When Ca2Ru12P7 (P-6) is calculated with DFT-r2SCAN, the volume is 14.2 Å^3/atom.

We ran r²SCAN+rVV10 on C11H15N3OS (P-1) and found that its volume is 9.2 Å^3/atom.

We ran DFT-r2SCAN on intermetallic FeNi5Pt6 (Cmmm) and found that its volume is 13.2 Å^3/atom.

When the rubidium lithium manganese bromide Rb2LiMnBr5 (Cmc21) is calculated with r²SCAN+U+rVV10, the volume is 30.8 Å^3/atom.

When Ag5BrCl5 (C2/m) is calculated with DFT-r2SCAN, the volume is 22.8 Å^3/atom.

We ran r²SCAN+rVV10 on In2ThSnTe4 (P2/m) and found that its volume is 34.8 Å^3/atom.

When intermetallic SrCu2Ga2 (P4/nmm) is calculated with DFT-r2SCAN, the volume is 18.8 Å^3/atom.

We ran r²SCAN+rVV10 on the thallium titanium sulfide Tl2TiS3 (P21/m) and found that its volume is 23.2 Å^3/atom.

When ScRh3Al2 (P-3m1) is calculated with DFT-r2SCAN, the volume is 14.2 Å^3/atom.

When RbHgSbSe3 (P21/c) is calculated with r²SCAN+rVV10, the volume is 30.8 Å^3/atom. When it is measured, the volume is 30.79 Å³/atom (diffraction).

We ran r²SCAN+U on BaMn2Am2O7 (I4/mmm) and found that its volume is 12.9 Å^3/atom.

When intermetallic Y3Au7Ga4 (C2/m) is calculated with DFT-r2SCAN, the volume is 19.4 Å^3/atom.

We ran r²SCAN+U on CuSbBO5 (C2/c) and found that its volume is 10.4 Å^3/atom.

When intermetallic Zr3Mn2Au (P4/mmm) is calculated with DFT-r2SCAN, the volume is 19.3 Å^3/atom.

We ran DFT-r2SCAN on La4N2S (C2/m) and found that its volume is 24.1 Å^3/atom.

We ran r²SCAN+rVV10 on the thallium rhodium chloride Tl2RhCl6 (R-3) and found that its volume is 24.4 Å^3/atom.